KCuMoN2 (P-4m2) (-1% uniaxial strain along [100]) was studied in DFT-PBE, where its density of states within about 0.2 eV of the Fermi level equals 0.575 states/eV per atom, its energy relative to the unstrained cell equals 0.852 meV/atom and its uniaxial stress, positive in tension equals -1.377 GPa.

Ni4ZrCe (F-43m, No. 216) was studied in DFT-PBE, where its density of states within about 0.2 eV of the Fermi level equals 1.485 states/eV per atom.

AlCo2Mo (Fm-3m, No. 225) (+3% uniaxial strain along [001], other dimensions held) was studied in DFT-PBE, where its density of states within about 0.2 eV of the Fermi level equals 0.855 states/eV per atom, its mean Fermi velocity equals 2.451 10⁵ m/s, its spin polarisation near the Fermi level equals 34.66 % and its largest spin moment on one atom equals 1.161 μB.

Within DFT-PBE, AlVHf3Si3 (Pm, No. 6) (+2.4% uniaxial strain along [010]) is found to have a density of states within about 0.2 eV of the Fermi level of 0.337 states/eV per atom.

Au4Pt (Im-3m, No. 229) (on the lattice of PtHg4) was studied in RPBE (remark: doubtful), where its density of states within about 0.2 eV of the Fermi level equals 0.511 states/eV per atom.

AlAg2Li (Fm-3m, No. 225) was studied in DFT-PBE, where its density of states within about 0.2 eV of the Fermi level equals 0.279 states/eV per atom, its mean Fermi velocity equals 12.02 10⁵ m/s, its shear modulus (Hill average) equals 33.87 GPa, its Young's modulus (Hill average) equals 88.14 GPa, its elastic constant C11 equals 95.26 GPa and its elastic constant C12 equals 63.29 GPa.

GeVCSn (P3m1, No. 156) was studied in AM05 (remark: not the ground state), where its density of states within about 0.2 eV of the Fermi level equals 0.639 states/eV per atom, its mean Fermi velocity equals 2.841 10⁵ m/s, its spin polarisation near the Fermi level equals -12.98 % and its largest spin moment on one atom equals 1.073 μB.

Within TPSS, FeNi (Pm-3m, No. 221) is found to have a density of states within about 0.2 eV of the Fermi level of 1.442 states/eV per atom, a mean Fermi velocity of 2.654 10⁵ m/s, a spin polarisation near the Fermi level of -79.29 % and a largest spin moment on one atom of 2.826 μB. In experiments on FeNi (alloy, Fm-3m), the ordered moment is 2.6 μB (for Fe, neutron diffuse scattering).

Within DFT-PBEsol, Co3Pd (Pmmm, No. 47) is found to have a density of states within about 0.2 eV of the Fermi level of 1.023 states/eV per atom, a mean Fermi velocity of 2.951 10⁵ m/s, a spin polarisation near the Fermi level of -72.18 % and a largest spin moment on one atom of 1.758 μB.

Within DFT-r2SCAN, GaAgSeTe (P4mm, No. 99) (on the lattice of NaGaSeTe) is found to have a density of states within about 0.2 eV of the Fermi level of 0.351 states/eV per atom and a mean Fermi velocity of 7.310 10⁵ m/s.

SnMn3 (P6_3/mmc, No. 194) (spins ferromagnetic) was studied in DFT-PBEsol, where its density of states within about 0.2 eV of the Fermi level equals 1.057 states/eV per atom, its spin polarisation near the Fermi level equals 23.44 % and its largest spin moment on one atom equals 1.627 μB. As measured, SnMn3 (P63/mmc) has an ordered moment of 3 μB (for Mn, by neutron diffraction).

Within DFT-PBEsol, FePd (P63/mmc) (+2% biaxial strain in the (0001) plane, other dimensions held) is found to have a density of states within about 0.2 eV of the Fermi level of 0.842 states/eV per atom, a mean Fermi velocity of 3.483 10⁵ m/s, a spin polarisation near the Fermi level of -65.21 %, a largest spin moment on one atom of 2.911 μB and a mean in-plane stress, positive in tension of 7.986 GPa. Measurements on unstrained FePd (CuAuI type, P4/mmm) find an ordered moment of 2.85 μB (for Fe).

B20 MnSi was studied in DFT-PBE, where its density of states within about 0.2 eV of the Fermi level equals 0.607 states/eV per atom, its spin polarisation near the Fermi level equals -54.40 % and its largest spin moment on one atom equals 1.046 μB. Experiment gives it an ordered moment of 0.4 μB (B20, for Mn, approximate, helical ordered state).

Within DFT-r2SCAN, HfN (F-43m) is found to have a density of states within about 0.2 eV of the Fermi level of 0.297 states/eV per atom and a mean Fermi velocity of 7.850 10⁵ m/s.

Sn2Ge3 (R-3m) (-1.6% biaxial strain in the (0001) plane) was studied in DFT-PBE, where its density of states within about 0.2 eV of the Fermi level equals 0.067 states/eV per atom, its energy relative to the unstrained cell equals 5.624 meV/atom and its mean in-plane stress, positive in tension equals -1.888 GPa.

Within WC, Sn2Ni3Au2 (Cm, No. 8) is found to have a density of states within about 0.2 eV of the Fermi level of 0.657 states/eV per atom.

Within r2SCAN+rVV10, NiCu (Cmmm) (remark: doubtful: the average over energy may be far from the value at the Fermi level itself, and can even change the other way) is found to have a density of states within about 0.2 eV of the Fermi level of 0.867 states/eV per atom.

Within AM05, VNaS2 (P-3m1, No. 164) is found to have a density of states within about 0.2 eV of the Fermi level of 1.064 states/eV per atom, a mean Fermi velocity of 0.863 10⁵ m/s, a spin polarisation near the Fermi level of 96.56 % and a largest spin moment on one atom of 1.812 μB.

Within DFT-PBEsol, PbSnO2S (I4mm) is found to have a density of states within about 0.2 eV of the Fermi level of 0.345 states/eV per atom.

Within DFT-PBEsol, ordered Ta0.5Nb0.5N (P4/mmm, No. 123) is found to have a density of states within about 0.2 eV of the Fermi level of 0.412 states/eV per atom and a mean Fermi velocity of 8.478 10⁵ m/s.

Al3Rh2Pt (Cmmm, No. 65) was studied in PW91, where its density of states within about 0.2 eV of the Fermi level equals 0.264 states/eV per atom.

Within SCAN, Ta6CN2 (C2/m, No. 12) (+2.4% biaxial strain in the (001) plane) is found to have a density of states within about 0.2 eV of the Fermi level of 0.414 states/eV per atom.

ZrTiNb2N4 (R3m) (+1% biaxial strain in the (0001) plane) was studied in DFT-r2SCAN, where its density of states within about 0.2 eV of the Fermi level equals 0.390 states/eV per atom, its energy relative to the unstrained cell equals 2.909 meV/atom and its mean in-plane stress, positive in tension equals 4.560 GPa.

Within DFT-r2SCAN, NbHfCN (P3m1, No. 156) is found to have a density of states within about 0.2 eV of the Fermi level of 0.148 states/eV per atom.

Within SCAN, FeMnBi2O6 (R3, No. 146) is found to have a density of states within about 0.2 eV of the Fermi level of 0.577 states/eV per atom, a spin polarisation near the Fermi level of -55.38 % and a largest spin moment on one atom of 3.790 μB.

Ca2TiNbO6 (P4/mmm) (on the lattice of Sr2TiNbO6) was studied in rVV10, where its density of states within about 0.2 eV of the Fermi level equals 0.214 states/eV per atom.

ordered Ta0.5Nb0.5C (P-6m2, No. 187) (+2.4% biaxial strain in the (11-20) plane) was studied in SCAN, where its density of states within about 0.2 eV of the Fermi level equals 0.838 states/eV per atom and its mean Fermi velocity equals 3.378 10⁵ m/s.

MoBiCrSb3 (Pm, No. 6) (+1.2% uniaxial strain along [100]) was studied in DFT-PBEsol, where its density of states within about 0.2 eV of the Fermi level equals 0.847 states/eV per atom, its spin polarisation near the Fermi level equals -25.49 %, its largest spin moment on one atom equals 2.607 μB, its energy relative to the unstrained cell equals 1.029 meV/atom and its uniaxial stress, positive in tension equals 1.166 GPa.

Within vdW-DF2, NbPtS4 (C2/m) is found to have a density of states within about 0.2 eV of the Fermi level of 0.628 states/eV per atom.

PdAuMg6 (P4/mmm, No. 123) was studied in WC (remark: doubtful: the k-mesh, or the interpolation on it, may be too coarse), where its density of states within about 0.2 eV of the Fermi level equals 0.290 states/eV per atom.

ordered MnSe0.5Te0.5 (P-6m2, No. 187) was studied in DFT-PBE (remark: doubtful), where its density of states within about 0.2 eV of the Fermi level equals 0.079 states/eV per atom.

γ-MoC (at 6 GPa) was studied in RPBE, where its density of states within about 0.2 eV of the Fermi level equals 0.216 states/eV per atom and its mean Fermi velocity equals 5.551 10⁵ m/s.